| Crystal | Space group | Functional | Remark | Result | experiment |
|---|---|---|---|---|---|
| HfCr$_{2}$N$_{3}$ | I4/mmm | MACE-MPA-0 (machine-learned potential) | - | elastic constant C$_{44}$ 43.77 GPa; ν$_{VRH}$ 0.343; polycrystalline P-wave velocity 5.421 km s⁻¹; transverse acoustic velocity v$_{T}$ in polycrystalline form 2.650 km s⁻¹; Debye temperature from elastic constants 409.4 K | - |
| wurtzite AlP | P63mc | GFN1-xTB (tight binding) | - | elastic constant C$_{44}$ 30.41 GPa | - |
| Fe5Ni | P-6m2 | PET-OMat-S (machine-learned potential) | - | elastic constant C$_{44}$ 99.72 GPa; ν$_{VRH}$ 0.158; polycrystalline P-wave velocity 5.652 km s⁻¹; transverse acoustic velocity v$_{T}$ in polycrystalline form 3.601 km s⁻¹; Debye temperature from elastic constants 539.6 K | - |
| TaNb4CN4 | P3m1 | PET-OMAD-S (machine-learned potential) | - | elastic constant C$_{44}$ 164.5 GPa | - |
| Zn$_{3}$SeTe$_{2}$ | I4/mmm | PET-OMAD-S (machine-learned potential) | - | elastic constant C$_{44}$ 24.76 GPa | - |
| MnPtNi6 | P4/mmm | MACE-MPA-0 (machine-learned potential) | - | elastic constant C$_{44}$ 122.9 GPa | - |
| ScAlO$_{3}$ | R3c | rigid-ion Morse (force field) | - | elastic constant C$_{44}$ 95.67 GPa; ν$_{VRH}$ 0.285; polycrystalline P-wave velocity 9.434 km s⁻¹; transverse acoustic velocity v$_{T}$ in polycrystalline form 5.174 km s⁻¹; Debye temperature from elastic constants 796.1 K | ScAlO3 (Pnma): transverse speed of sound = 4.86 km/s (polycrystal, bulk density 4.15 g/cm3); ScAlO3 (perovskite, Pnma): longitudinal speed of sound = 10.08 km/s (isotropic aggregate value) |
| PtNi$_{3}$In$_{4}$ | R3 | MACE-MPA-0 (machine-learned potential) | - | elastic constant C$_{44}$ 32.70 GPa; ν$_{VRH}$ 0.383; polycrystalline P-wave velocity 3.689 km s⁻¹; transverse acoustic velocity v$_{T}$ in polycrystalline form 1.606 km s⁻¹; Debye temperature from elastic constants 211.1 K | - |
| Zn$_{2}$SeTe | P3m1 | PET-OMAD-S (machine-learned potential) | - | elastic constant C$_{44}$ 20.59 GPa | - |
| VNbC | P3m1 | PET-OMat-S (machine-learned potential) | - | elastic constant C$_{44}$ 55.46 GPa; ν$_{VRH}$ 0.339; polycrystalline P-wave velocity 6.679 km s⁻¹; transverse acoustic velocity v$_{T}$ in polycrystalline form 3.300 km s⁻¹; Debye temperature from elastic constants 473.5 K | - |
| AgHgN | P-6m2 | SevenNet-l3i5 (machine-learned potential) | doubtful: the cell is unstable against strain in DFT | elastic constant C$_{44}$ 11.47 GPa | - |
| BaMg$_{2}$Pb | P4/mmm | PET-MAD-S 1.6 (machine-learned potential) | - | elastic constant C$_{44}$ 24.85 GPa; ν$_{VRH}$ 0.285; polycrystalline P-wave velocity 2.997 km s⁻¹; transverse acoustic velocity v$_{T}$ in polycrystalline form 1.643 km s⁻¹; Debye temperature from elastic constants 171.8 K | - |
| HgZnS2 | P3m1 | SevenNet-0 (machine-learned potential) | - | elastic constant C$_{44}$ 16.55 GPa; ν$_{VRH}$ 0.344; polycrystalline P-wave velocity 3.654 km s⁻¹; transverse acoustic velocity v$_{T}$ in polycrystalline form 1.780 km s⁻¹; Debye temperature from elastic constants 207.9 K | - |
| Cu | - | DFT-PBE | - | elastic constant C$_{44}$ 76.74 GPa; ν$_{VRH}$ 0.340; polycrystalline P-wave velocity 4.829 km s⁻¹; transverse acoustic velocity v$_{T}$ in polycrystalline form 2.379 km s⁻¹; Debye temperature from elastic constants 346.6 K | C44 = 74.64 GPa (fcc, 300 K, electromagnetic acoustic resonance), Poisson's ratio = 0.36 (commercially pure), longitudinal speed of sound = 4.726 km/s (298 K), transverse speed of sound = 2.26 km/s (polycrystal, 293 K), Debye temperature = 315 K (3-layer polytype, calorimetric, Debye curve fitted where Cm = half of 3R) |
| body-centered cubic Rb | - | DFT (LDA) | - | elastic constant C$_{44}$ 3.49 GPa; ν$_{VRH}$ 0.354 | C44 = 1.71 GPa (cubic, single crystal, 170 K), Poisson's ratio = 0.3 (bcc, 298 K) |
| Ag3Al | Fm-3m | DFT-r2SCAN | - | elastic constant C$_{44}$ 54.04 GPa; ν$_{VRH}$ 0.425 | - |